Calculated properties

When TaWN2 in Pmm2 (+3% biaxial strain in the (010) plane) is calculated with PET-OMat-S (machine-learned potential) (remark: without LO-TO splitting), the highest-frequency Γ mode without LO–TO splitting is 539 cm^-1.
We ran GGA-PBEsol on wurtzite AlN in P63mc (remark: without LO-TO splitting) and found that its highest-frequency Γ mode without LO–TO splitting is 718 cm^-1. In the lab, AlN (F-43m) shows a highest zone-centre phonon of 646 cm⁻¹ (film, infrared spectroscopic ellipsometry).
We ran SevenNet-0 (machine-learned potential) on SrCd2P2 in P-3m1 (remark: without LO-TO splitting) and found that its highest-frequency Γ mode without LO–TO splitting is 241 cm^-1.
When BaZrO2Se in P4/mmm is calculated with PET-MAD-S 1.6 (machine-learned potential) (remark: without LO-TO splitting), the highest-frequency Γ mode without LO–TO splitting is 341 cm^-1.